First-principles data

According to DFT-PBE, RbSnClI$_2$ (P4/mmm) (under an applied pressure of 4 GPa) has a lattice parameter a of 5.948 angstrom, a c of 5.263 angstrom, a theoretical density of 4.400 g cm⁻³, an average nearest-neighbor distance of 3.036 angstrom and a mean distance between the rubidium site and the 12 closest atoms of 4.049 angstrom. According to DFT-PBE, YFeNi$_4$Se$_8$ (F-43m) (under an applied pressure of 4.5 GPa) has a lattice parameter a of 10.31 angstrom, a theoretical density of 6.133 g cm⁻³, an average nearest-neighbor distance of 2.422 angstrom, a smallest first-neighbour distance of iron of 2.406 angstrom, a maximum first-shell Fe–neighbour separation r$_{max}$ of 2.406 angstrom and a dilatation ΔV/V of -5.734 %. At the DFT-PBEsol level, Y$_2$Ni$_2$BiSb (R3m) (+3% (0001) biaxial strain) shows a lattice parameter a of 4.609 angstrom, a c of 21.48 angstrom, a theoretical density of 7.892 g cm⁻³, an average nearest-neighbor distance of 2.682 angstrom, a smallest first-neighbour distance of yttrium of 2.655 angstrom and a maximum first-shell Y–neighbour separation r$_{max}$ of 3.241 angstrom. According to DFT-PBEsol, fluorite-type Al$_2$Cu has a lattice parameter a of 5.738 angstrom, a theoretical density of 4.131 g cm⁻³ and an average nearest-neighbor distance of 2.485 angstrom. Measurements on Al2Cu (θ, tetragonal, I4/mcm) find a density of 4.34 g/cm³. According to DFT-PBEsol, Mn$_2$PI (P3m1) (remark: not the ground state) has a lattice parameter a of 3.737 angstrom, a c of 7.517 angstrom, a theoretical density of 4.890 g cm⁻³ and an average nearest-neighbor distance of 2.396 angstrom. According to DFT-PBE, Li2CuW2O8 (P-1) (-3% uniaxial strain along [100]) has a lattice parameter a of 4.939 angstrom, a unit-cell parameter b of 5.508 angstrom, a c of 6.007 angstrom, a theoretical density of 6.645 g cm⁻³, an average nearest-neighbor distance of 1.888 angstrom and a smallest first-neighbour distance of lithium of 2.007 angstrom. Experiment gives Li2CuW2O8 (P-1) a = 4.962, b = 5.492, c = 5.884 Å (powder XRD, on the paper's own axes). According to DFT-PBEsol, ordered PtGe$_{0.5}$Si$_{0.5}$ (Pmn2$_1$) has a lattice parameter a of 3.626 angstrom, a unit-cell parameter b of 5.710 angstrom, a c of 6.001 angstrom, a theoretical density of 13.12 g cm⁻³, an average nearest-neighbor distance of 2.458 angstrom and a smallest first-neighbour distance of platinum of 2.419 angstrom. According to DFT-PBEsol, WMoIrO$_9$ (P4mm) (under an applied pressure of 3 GPa) has a lattice parameter a of 3.756 angstrom, a c of 11.26 angstrom, a theoretical density of 6.438 g cm⁻³, an average nearest-neighbor distance of 1.874 angstrom, a smallest first-neighbour distance of oxygen of 1.865 angstrom and a maximum first-shell O–neighbour separation r$_{max}$ of 1.895 angstrom. According to DFT-PBEsol, ordered Rb$_{0.4}$K$_{0.6}$Cl (C2/m) has a lattice parameter a of 16.09 angstrom, a unit-cell parameter b of 5.345 angstrom, a c of 6.586 angstrom, a theoretical density of 2.837 g cm⁻³, an average nearest-neighbor distance of 3.234 angstrom and a β angle of the conventional unit cell of 105.8 °. At the DFT-PBEsol level, SnSi$_6$C$_7$ (R3m) (-2.25% [0001] uniaxial strain) shows a lattice parameter a of 3.157 angstrom, a c of 53.07 angstrom, a theoretical density of 4.037 g cm⁻³, an average nearest-neighbor distance of 1.872 angstrom, a smallest first-neighbour distance of silicon of 1.819 angstrom and a maximum first-shell Si–neighbour separation r$_{max}$ of 1.918 angstrom. At the DFT-PBE level, paraelectric LiNbO3 (R-3c) shows a lattice parameter a of 5.222 angstrom, a c of 13.78 angstrom, a theoretical density of 4.525 g cm⁻³, an average nearest-neighbor distance of 1.989 angstrom, a smallest first-neighbour distance of lithium of 1.988 angstrom and a maximum first-shell Li–neighbour separation r$_{max}$ of 1.988 angstrom. As measured, it has a = 5.138, c = 13.499 Å (diffraction). As measured, LiNbO3 (R3c) has a density of 4700 kg/m³ (single crystal, trigonal 3m). At the DFT-PBE level, InGaN2 (P-4m2) (-3% biaxial strain in the (001) plane) shows a lattice parameter a of 3.279 angstrom, a c of 5.000 angstrom, a theoretical density of 6.567 g cm⁻³, an average nearest-neighbor distance of 2.021 angstrom, a smallest first-neighbour distance of gallium of 1.977 angstrom and a maximum first-shell Ga–neighbour separation r$_{max}$ of 1.977 angstrom. At the DFT-PBE level, ordered Zr$_{0.25}$Ti$_{0.75}$Si (Pm) (-2.4% (100) biaxial strain) shows a lattice parameter a of 5.166 angstrom, a unit-cell parameter b of 3.599 angstrom, a c of 6.514 angstrom, a theoretical density of 4.761 g cm⁻³, an average nearest-neighbor distance of 2.485 angstrom and a smallest first-neighbour distance of silicon of 2.386 angstrom. At the DFT-r2SCAN level, TaNbC2 (P4/mmm) (at 5 GPa) shows a lattice parameter a of 3.148 angstrom, a c of 4.451 angstrom, a theoretical density of 11.21 g cm⁻³, an average nearest-neighbor distance of 2.226 angstrom, a smallest first-neighbour distance of carbon of 2.226 angstrom and a maximum first-shell C–neighbour separation r$_{max}$ of 2.226 angstrom. At the DFT-PBEsol level, STO (P4mm) (under an applied pressure of 3 GPa) shows a lattice parameter a of 3.876 angstrom, a c of 3.875 angstrom, a theoretical density of 5.235 g cm⁻³, an average nearest-neighbor distance of 2.090 angstrom, a maximum first-shell Ti–neighbour separation r$_{max}$ of 1.952 angstrom and a dilatation ΔV/V of -1.694 %. Measurements on SrTiO3 (Pm-3m) at ambient pressure find a density of 5.122 g/cm³ (293 K). At the DFT-PBE level, Mo$_2$CoNiP$_2$ (P-62m) shows a lattice parameter a of 5.808 angstrom, a c of 7.563 angstrom, a theoretical density of 8.376 g cm⁻³, an average nearest-neighbor distance of 2.284 angstrom, a smallest first-neighbour distance of cobalt of 2.191 angstrom and a maximum first-shell Co–neighbour separation r$_{max}$ of 2.816 angstrom. At the PBE+U level, Rb$_2$Na$_4$Mn$_2$O$_5$ (P4$_2$/mnm) shows a lattice parameter a of 6.636 angstrom and a c of 10.65 angstrom. According to DFT-PBE, orthorhombic strontium stannate (Pnma) has a lattice parameter a of 5.813 angstrom, a unit-cell parameter b of 8.181 angstrom, a c of 5.777 angstrom, a theoretical density of 6.149 g cm⁻³, an average nearest-neighbor distance of 2.178 angstrom and a smallest first-neighbour distance of strontium of 2.516 angstrom. Experiment gives it a = 4.033 Å (perovskite, on the paper's own axes) and a density of 6.56 g/cm³ (orthorhombic, powder, X-ray density). According to r²SCAN+D3(BJ), ZrTiSe4 (P2/m) (+2.4% biaxial strain in the (100) plane) has a lattice parameter a of 6.005 angstrom, a unit-cell parameter b of 3.759 angstrom, a c of 6.513 angstrom, a theoretical density of 5.139 g cm⁻³, an average nearest-neighbor distance of 2.608 angstrom and a smallest first-neighbour distance of zirconium of 2.687 angstrom. At the DFT-PBEsol level, ordered NaTa$_{0.5}$Nb$_{0.5}$O$_3$ (P4/mmm) shows a lattice parameter a of 3.946 angstrom, a c of 7.892 angstrom, a theoretical density of 5.620 g cm⁻³, an average nearest-neighbor distance of 2.132 angstrom, a smallest first-neighbour distance of tantalum of 1.973 angstrom and a maximum first-shell Ta–neighbour separation r$_{max}$ of 1.977 angstrom. According to PBE+D3(BJ), ordered InSe$_{0.5}$S$_{0.5}$ (R3m) has a lattice parameter a of 3.946 angstrom, a c of 24.41 angstrom, a theoretical density of 5.155 g cm⁻³ and an average nearest-neighbor distance of 2.592 angstrom. According to DFT-PBE, Al2S3 (R-3c) has a lattice parameter a of 6.073 angstrom, a c of 16.45 angstrom, a theoretical density of 2.846 g cm⁻³, an average nearest-neighbor distance of 2.391 angstrom, a smallest first-neighbour distance of sulfur of 2.391 angstrom and a maximum first-shell S–neighbour separation r$_{max}$ of 2.467 angstrom. As measured, Al2S3 (R-3c) has a density of 2.36 g/cm³ (γ). At the DFT-r2SCAN level, In3GaTe4 (I422) (at 1 GPa) shows a lattice parameter a of 8.336 angstrom, a c of 7.129 angstrom, a theoretical density of 6.199 g cm⁻³, an average nearest-neighbor distance of 2.998 angstrom, a smallest first-neighbour distance of gallium of 3.527 angstrom and a maximum first-shell Ga–neighbour separation r$_{max}$ of 3.565 angstrom. At the DFT-PBEsol level, Fe$_{13}$Mn$_3$ (P4/mmm) (+1.5% (001) biaxial strain) shows a lattice parameter a of 5.661 angstrom, a c of 5.445 angstrom, a theoretical density of 8.477 g cm⁻³, an average nearest-neighbor distance of 2.417 angstrom, a smallest first-neighbour distance of iron of 2.413 angstrom and a maximum first-shell Fe–neighbour separation r$_{max}$ of 2.428 angstrom. According to DFT-PBE, MnSbSe$_2$I (C2/m) (+1.5% (001) biaxial strain) has a lattice parameter a of 13.69 angstrom, a unit-cell parameter b of 4.122 angstrom, a c of 10.11 angstrom, a theoretical density of 5.377 g cm⁻³, an average nearest-neighbor distance of 2.694 angstrom and a smallest first-neighbour distance of selenium of 2.635 angstrom. When MnSbSe2I (C2/m) is measured, a = 13.319, b = 4.036, c = 10.105 Å (153 K, X-ray diffraction, on the paper's own axes). According to DFT-PBE, ordered Mg$_{0.25}$Cd$_{0.25}$Zn$_{0.5}$O (Amm2) (-0.75% [010] uniaxial strain) has a lattice parameter a of 3.365 angstrom, a unit-cell parameter b of 7.934 angstrom, a c of 8.380 angstrom, a theoretical density of 4.921 g cm⁻³, an average nearest-neighbor distance of 2.014 angstrom and a smallest first-neighbour distance of cadmium of 2.147 angstrom. At the DFT-r2SCAN level, tantalum arsenide (I4$_1$md) shows a lattice parameter a of 3.444 angstrom, a c of 11.73 angstrom, a theoretical density of 12.21 g cm⁻³ and an average nearest-neighbor distance of 2.612 angstrom. In experiments on it, a = 3.437, c = 11.656 Å (NbAs type). According to DFT-PBEsol, Cu2NiSn (Fm-3m) has a lattice parameter a of 5.973 angstrom, a theoretical density of 9.489 g cm⁻³ and an average nearest-neighbor distance of 2.587 angstrom. In experiments on it, a = 5.92 Å (Cu2AlMn type (L21)). According to r²SCAN+D3(BJ), ordered Sn$_{0.5}$Ge$_{0.5}$Se$_2$ (P-3m1) (+1% (0001) biaxial strain) has a lattice parameter a of 3.750 angstrom, a c of 12.23 angstrom, a theoretical density of 5.655 g cm⁻³, an average nearest-neighbor distance of 2.649 angstrom, a smallest first-neighbour distance of selenium of 2.606 angstrom and a maximum first-shell Se–neighbour separation r$_{max}$ of 2.692 angstrom. According to DFT-PBEsol, ZrWN$_2$ (P-6) has a lattice parameter a of 5.213 angstrom, a c of 5.837 angstrom, a theoretical density of 10.99 g cm⁻³ and an average nearest-neighbor distance of 2.114 angstrom. According to DFT-PBEsol, Pb$_3$Ti$_2$SnO$_9$ (P4mm) (-0.75% (001) biaxial strain) has a lattice parameter a of 3.913 angstrom, a c of 12.71 angstrom, a theoretical density of 8.360 g cm⁻³, an average nearest-neighbor distance of 2.040 angstrom, a smallest first-neighbour distance of tin of 1.979 angstrom and a maximum first-shell Sn–neighbour separation r$_{max}$ of 2.026 angstrom. According to PBE+U, NaCoCrF6 (P42nm) has a lattice parameter a of 4.869 angstrom and a c of 9.594 angstrom.